Calculated properties

1. ordered Cu$_{2}$Si$_{0.5}$Ge$_{0.5}$S$_{3}$ (P1): DFT (PBEsol) orientationally averaged effective hole mass (harmonic average) 0.365 m_0
2. CdI2-type tin diselenide, (10$\bar{1}$0) plane strained biaxially by +0.75%: r2SCAN+rVV10 orientationally averaged effective hole mass (harmonic average) 1.062 m_0, E(ε) − E(0) 0.502 meV per atom, mean in-plane stress σ$_{∥}$ (positive = tensile) 0.548 GPa
3. wurtzite zinc telluride (P6$_{3}$mc), (10$\bar{1}$0) plane strained biaxially by -2.4%: DFT (r2SCAN) orientationally averaged effective hole mass (harmonic average) 0.295 m_0, E(ε) − E(0) 10.62 meV per atom, mean in-plane stress σ$_{∥}$ (positive = tensile) -2.473 GPa; vs observed: unstrained ZnTe (zincblende, F-43m): hole mass 0.65 m_e
4. TaBiSr$_{2}$O$_{6}$ (Amm2): DFT (PBEsol) (remark: doubtful) orientationally averaged effective hole mass (harmonic average) 2.141 m_0
5. ordered ZnSe$_{0.125}$Te$_{0.875}$ (Pmm2): BEEF-vdW orientationally averaged effective hole mass (harmonic average) 0.215 m_0, optical transition energy (median) 4.465 eV
6. Al$_{3}$Ga$_{2}$InAs$_{6}$ (P3m1), +1.6% [11$\bar{2}$0] uniaxial strain, lateral dimensions fixed: DFT (PBEsol) orientationally averaged effective hole mass (harmonic average) 0.175 m_0, E(ε) − E(0) 2.176 meV per atom, σ (uniaxial, tension positive) 1.869 GPa
7. CaKPO$_{4}$ (P2$_{1}$/c): DFT (r2SCAN) (remark: doubtful) orientationally averaged effective hole mass (harmonic average) 6.178 m_0
8. NiFr$_{2}$F$_{6}$ (Fm$\bar{3}$m), (001) plane strained biaxially by -0.75%: BEEF-vdW orientationally averaged effective hole mass (harmonic average) 3.778 m_0
9. ordered AlP$_{0.2}$Sb$_{0.8}$ (R3m), (0001) plane strained biaxially by +1%: DFT (PBEsol) (remark: doubtful: the gap is so narrow that the bands may be inverted) orientationally averaged effective hole mass (harmonic average) 0.184 m_0
10. ZnSn$_{2}$CaO$_{4}$ (Imm2): r2SCAN+D3(BJ) orientationally averaged effective hole mass (harmonic average) 0.497 m_0
11. AgReO$_{4}$ (silver perrhenate) (I4$_{1}$cd): DFT (PBEsol) (remark: doubtful: two programs disagree under PBEsol) orientationally averaged effective hole mass (harmonic average) 3.519 m_0
12. 2H-tungsten disulfide (P6$_{3}$/mmc), +3.6% shear deformation between [11$\bar{2}$0] and [1$\bar{1}$00]: r2SCAN+rVV10 orientationally averaged effective hole mass (harmonic average) 0.698 m_0; vs observed: WS2 (single layer, P63/mmc): hole mass 0.39 m_e (monolayer, film, 300 K, parabolic fit of ARPES bands)
13. Cu$_{6}$PNbS$_{8}$ (P$\bar{4}$m2): DFT (r2SCAN) orientationally averaged effective hole mass (harmonic average) 0.970 m_0
14. ZnSiO$_{3}$ (zinc metasilicate) (R32): DFT (r2SCAN) (remark: doubtful) orientationally averaged effective hole mass (harmonic average) 1.300 m_0
15. Bi$_{2}$SbGaS$_{6}$ (R3m): r2SCAN+D3(BJ)-ATM orientationally averaged effective hole mass (harmonic average) 1.280 m_0
16. Ag$_{2}$ScNaCl$_{6}$ (R3), under 6 GPa: DFT (r2SCAN) (remark: doubtful) orientationally averaged effective hole mass (harmonic average) 4.859 m_0
17. Bi$_{2}$Te$_{3}$ (bismuth telluride) (P$\bar{3}$m1), (0001) plane strained biaxially by +1%: mBEEF orientationally averaged effective hole mass (harmonic average) 0.418 m_0; vs observed: unstrained Bi2Te3 (R-3m): hole mass 0.21 m_e (300 K)
18. IrNTe (P2$_{1}$/c): revTPSS (remark: doubtful) orientationally averaged effective hole mass (harmonic average) 0.738 m_0
19. PbGe$_{4}$SiN$_{8}$ (I$\bar{4}$): DFT (PBEsol) (remark: doubtful) orientationally averaged effective hole mass (harmonic average) 1.409 m_0
20. Zn$_{6}$MgS$_{6}$Se (R3m), under 1.5 GPa: SG4 orientationally averaged effective hole mass (harmonic average) 0.420 m_0
21. C$_{10}$H$_{10}$F$_{6}$IN$_{2}$P (C2/m), (100) plane strained biaxially by -0.5%: rVV10 (remark: doubtful) orientationally averaged effective hole mass (harmonic average) 1.633 m_0
22. H4MnAs3NS6 (R3), +0.75% biaxial strain in the (0001) plane: DFT (PBEsol) orientationally averaged effective hole mass (harmonic average) 1.283 m_0, largest atomic spin magnetic moment 4.175 μ_B, E(ε) − E(0) 0.441 meV per atom, mean in-plane stress σ$_{∥}$ (positive = tensile) 0.558 GPa
23. NaHSe (sodium hydrogen selenide) (P2$_{1}$/m), +1.5% shear deformation between [001] and [010]: optB86b-vdW orientationally averaged effective hole mass (harmonic average) 0.672 m_0
24. ordered Hf$_{0.75}$Zr$_{0.25}$S$_{1.5}$Se$_{0.5}$ (C2/m): r2SCAN+rVV10 orientationally averaged effective hole mass (harmonic average) 0.328 m_0
25. ordered IrSnSe$_{0.5}$S$_{0.5}$ (Pc), (010) plane strained biaxially by -2.4%: hybrid DFT (HSE06) (remark: doubtful) orientationally averaged effective hole mass (harmonic average) 0.333 m_0
26. K$_{2}$SF$_{2}$Cl$_{4}$ (I4/mmm), in the K$_{2}$SeF$_{2}$Cl$_{4}$ lattice: DFT (PBEsol) orientationally averaged effective hole mass (harmonic average) 1.685 m_0
27. ordered Sn$_{0.5}$Ge$_{2}$Si$_{0.5}$N$_{4}$ (Pm), +5.4% shear deformation between [100] and [010]: DFT (r2SCAN) (remark: doubtful) orientationally averaged effective hole mass (harmonic average) 1.773 m_0
28. InK$_{2}$H$_{5}$ (P4/mmm): DFT (r2SCAN) orientationally averaged effective hole mass (harmonic average) 0.755 m_0, VRH shear modulus G 10.82 GPa, polycrystalline Young's modulus (Hill) 26.99 GPa, C11 34.93 GPa, C12 1.14 GPa
29. Pb3Ge2O7 (R-3c): DFT (PBEsol) orientationally averaged effective hole mass (harmonic average) 1.475 m_0, VRH shear modulus G 10.64 GPa, polycrystalline Young's modulus (Hill) 27.67 GPa, C11 23.97 GPa, C12 9.76 GPa
30. Sn$_{3}$TiS$_{7}$Se (R3m), +2% uniaxial deformation along [0001]: WC orientationally averaged effective hole mass (harmonic average) 1.165 m_0
31. Mg$_{2}$TeO$_{5}$ (C2/c): DFT (r2SCAN) (remark: doubtful) orientationally averaged effective hole mass (harmonic average) 3.091 m_0
32. CdSc2S4 (R-3m): rev-vdW-DF2 (remark: doubtful) orientationally averaged effective hole mass (harmonic average) 0.955 m_0